First-principles data

Task: estimate the r²SCAN result for trigonal YAlSeO$_6$ in P312 (window: 700 1400).
Answer: wavenumber of the most intense Raman band in the 700–1400 cm⁻¹ region 746 cm^-1, Raman efficiency of the most intense line between 700 and 1400 cm⁻¹ 277.7 10⁻⁹ per cm and steradian, total Raman scattering efficiency in the 700–1400 cm⁻¹ range (excluding LO modes) 328.7 10⁻⁹ per cm and steradian, integrated intensity of the dominant Raman line in the 700 to 1400 cm⁻¹ window normalised to the sum over all lines above 50 cm⁻¹ (LO lines excluded) 47 % and highest zone-centre vibrational wavenumber excluding the longitudinal-optical (LO) shift 746 cm^-1

Q: What does r²SCAN give for trigonal CH$_6$B$_6$As in P$\bar{3}$m1 (window: 700 1400)?
A: The wavenumber of the most intense Raman band in the 700–1400 cm⁻¹ region is 858 cm^-1, the Raman efficiency of the most intense line between 700 and 1400 cm⁻¹ is 50.4 10⁻⁹ per cm and steradian, the total Raman scattering efficiency in the 700–1400 cm⁻¹ range (excluding LO modes) is 158.0 10⁻⁹ per cm and steradian, the integrated intensity of the strongest Raman peak between 700 and 1400 cm⁻¹ relative to the whole spectrum is 7 % and the highest zone-centre vibrational wavenumber excluding the longitudinal-optical (LO) shift is 3181 cm^-1.

Task: estimate the r²SCAN result for triclinic potassium peroxydicarbonate in P$\bar{1}$ (remark: with a line 82% as strong at 718 cm⁻¹).
Answer: wavenumber of the most intense Raman band in the 700–1400 cm⁻¹ region 823 cm^-1

Q: What does r²SCAN give for triclinic LiB$_5$CH$_5$ in P$\bar{1}$ (window: 700 1400)?
A: The wavenumber of the most intense Raman band in the 700–1400 cm⁻¹ region is 782 cm^-1, the Raman efficiency of the most intense line between 700 and 1400 cm⁻¹ is 81.8 10⁻⁹ per cm and steradian, the total Raman scattering efficiency in the 700–1400 cm⁻¹ range (excluding LO modes) is 236.4 10⁻⁹ per cm and steradian, the integrated intensity of the strongest Raman peak between 700 and 1400 cm⁻¹ relative to the whole spectrum is 11 % and the highest zone-centre vibrational wavenumber excluding the longitudinal-optical (LO) shift is 2661 cm^-1.

Q: What does GGA-PBEsol give for tetragonal zirconium germanate in I4$_1$/amd (window: 700 1400)?
A: The wavenumber of the most intense Raman band in the 700–1400 cm⁻¹ region is 881 cm^-1, the Raman efficiency of the most intense line between 700 and 1400 cm⁻¹ is 169.4 10⁻⁹ per cm and steradian, the total Raman scattering efficiency in the 700–1400 cm⁻¹ range (excluding LO modes) is 349.7 10⁻⁹ per cm and steradian, the integrated intensity of the strongest Raman peak between 700 and 1400 cm⁻¹ relative to the whole spectrum is 20 % and the highest zone-centre vibrational wavenumber excluding the longitudinal-optical (LO) shift is 881 cm^-1.
Experimentally, ZrGeO4 (I41/a) has a highest zone-centre phonon of 802 cm⁻¹ (powder, Raman spectroscopy).

Q: What does r²SCAN give for orthorhombic BiCd$_2$VO$_6$ in Cmc2$_1$ (window: 700 1400) (remark: with a line 91% as strong at 812 cm⁻¹)?
A: The wavenumber of the most intense Raman band in the 700–1400 cm⁻¹ region is 867 cm^-1.